{"formula": "K2TaNbO6", "sg": "P4/mmm", "xc": "LDA", "enthalpy of formation [eV/atom]": -3.01}
{"formula": "SnPtTe4", "sg": "C2/m", "xc": "PBE+D3(BJ)", "frequency of the lowest Γ-point optical mode (negative values denote imaginary frequencies) [cm^-1]": 52.75}
{"formula": "FeRhPtAl", "sg": "Pmmm", "case": "at 1.5 GPa", "xc": "PBEsol", "lattice constant a [Å]": 3.377, "lattice constant b [Å]": 3.986, "lattice constant c [Å]": 3.987, "calculated density [g/cm³]": 11.79, "average nearest-neighbor distance ⟨d_NN⟩ [Å]": 2.612, "min. Rh–1NN distance [Å]": 2.612}
{"formula": "NaAlTe2", "sg": "I4/mcm", "case": "+1.5% uniaxial strain along [100]", "xc": "PBE+D4", "remark": "doubtful", "orientationally averaged effective hole mass (harmonic average) [m_e]": 0.497}
{"formula": "YHF", "sg": "F-43m", "xc": "rSCAN", "density of electronic states g(E) within roughly 0.2 eV on either side of the Fermi level [states/eV per atom]": 0.398, "mean Fermi speed [10⁵ m/s]": 4.502}
{"formula": "Ti3V2Ge3", "sg": "P63/mcm", "xc": "SCAN", "remark": "doubtful: it includes the strain energy of another functional's geometry", "enthalpy of formation [eV/atom]": -0.71}
{"formula": "Fe3Al7Ge3", "sg": "P63/mmc", "xc": "PBE", "atomic volume [Å³ per atom]": 14.4}
{"formula": "ordered Ge0.8Si0.2", "sg": "I-4m2", "xc": "HSEsol", "remark": "doubtful: the step to a band edge, which was taken from another method's bands, may not hold here", "computed direct gap E_g,dir [eV]": 0.873, "observed": "Ge0.8Si0.2 (hexagonal (lonsdaleite, 2H) random alloy, P63/mmc): band gap 0.57 eV (nanostructure, 4 K, photoluminescence)"}
{"formula": "ZrPtSi2", "sg": "Pmc21", "xc": "PET-OMAD-S (machine-learned potential)", "frequency of the lowest Γ-point optical mode (negative values denote imaginary frequencies) [cm^-1]": 61.17}
{"formula": "InSc2AlN4", "sg": "P-4m2", "case": "+1.5% biaxial strain in the (001) plane", "xc": "PBEsol", "computed electronic band gap [eV]": 1.69}
{"formula": "Al8P2As3Sb3", "sg": "P3m1", "case": "+2.4% uniaxial strain along [0001], other dimensions held", "xc": "HSE06@PBE", "computed direct gap E_g,dir [eV]": 0.891}
{"formula": "Ge3N2", "sg": "R-3m", "xc": "PBE", "calculated density [g/cm³]": 6.293, "average nearest-neighbor distance ⟨d_NN⟩ [Å]": 2.199, "lattice constant a [Å]": 2.980, "lattice constant c [Å]": 25.32, "d_avg (Ge site to first-shell neighbours) [Å]": 2.237}